First-principles data

Compound & Symmetry & Case & Theory & Remark & Result & experiment \\
\hline
WMo3N4 & Fmm2, orthorhombic & - & PBEsol & - & cell volume per atom 10.0 A^3/atom & - \\
Pd3Ni3GeSi2 & P-6, hexagonal & under biaxial strain of +0.5% in the (0001) plane & PBEsol & - & calculated band gap 0.00 eV & - \\
HfSnSe10 & - & 2D sheet & HSE06 & doubtful: this k-mesh is coarse for a metal & electron work function 5.56 eV & - \\
In4PAs3 & Pmm2, orthorhombic & - & GFN1-xTB (tight binding) & - & VRH shear modulus G 15.21 GPa; Hill-averaged Young's modulus 41.86 GPa; Poisson's ratio (Voigt–Reuss–Hill average) 0.376; calculated Vickers hardness (empirical relation) 2.297 GPa; longitudinal sound velocity v_l (polycrystalline) 3.777 km s⁻¹; v_t (polycrystal) 1.684 km s⁻¹ & - \\
TaW2Mo2C5 & P3m1 & +1.5% shear strain between [0001] and [1-100] & r²SCAN & - & electronic DOS in a window of about ±0.4 eV centered on the Fermi energy 0.277 states/eV per atom; strain energy per atom 1.793 meV/atom; shear stress component 3.606 GPa & - \\
PbSrHfTiO6 & F-43m, cubic & cell parameters taken from BaSrHfTiO6 & PBE & - & lowest optical-branch frequency at the BZ center (negative for an imaginary mode) -110.8 cm^-1; mean electronic dielectric constant ε_∞ 6.299 & - \\
NaBiF6 & Fm-3m, cubic & cell parameters taken from NaSbF6 & PBEsol & - & lowest optical-branch frequency at the BZ center (negative for an imaginary mode) -63.38 cm^-1; mean electronic dielectric constant ε_∞ 1.959; long-wavelength refractive index n_∞ averaged over polarisation directions 1.400; n_e − n_o 0.000 & - \\
TaNSe & P21/c, monoclinic & - & SevenNet-0 (machine-learned potential) & doubtful: it relaxed to a cell whose proportions differ from the given one's by over 8% & heat of formation -0.72 eV atom⁻¹ & - \\
CaF2-type NiSi2 & - & ε_[110] = -3%, uniaxial & GFN1-xTB (tight binding) & - & cell volume per atom 15.3 A^3/atom & unstrained NiSi2 (Fm-3m): volume 13.17 Å³/atom (diffraction) \\
MgTe & F-43m, cubic & - & PET-OMAD-S (machine-learned potential) & - & longitudinal sound velocity v_l (polycrystalline) 3.722 km s⁻¹; v_t (polycrystal) 1.549 km s⁻¹; θ_D from the mean sound velocity 162.1 K & - \\
Pb4SSeTe2 & Pmm2, orthorhombic & under biaxial strain of -0.8% in the (010) plane & PBEsol & - & calculated band gap 0.15 eV & - \\
r-BN & R3m & - & r²SCAN+rVV10 & - & cell volume per atom 8.8 A^3/atom & BN (F-43m): volume 5.91 Å³/atom (diffraction) \\
Sn5SiGe6 & P3m1, trigonal & under biaxial strain of -1% in the (11-20) plane & PBEsol & - & calculated band gap 0.00 eV & - \\
Co2Pt2PdNi & C2/m, monoclinic & - & PBE & - & cell parameter a 8.284 Å; b 3.814 Å; lattice constant c 5.302 Å; calculated density 13.93 g/cm^3; mean distance to the closest neighbouring atom 2.632 Å; angle between the a and c axes of the conventional cell 106.6 degrees & - \\
C & - & 2D sheet, +0.8% in-plane biaxial strain & AM05 & without LO-TO splitting & highest phonon wavenumber at q = 0 (without LO–TO splitting) 1561 cm^-1 & - \\
ZrSiTe & P4/nmm, tetragonal & ε_[110] = -2%, uniaxial & r²SCAN+rVV10 & doubtful: it relaxed to a cell whose proportions differ from the given one's by over 8% & calculated band gap 0.00 eV & - \\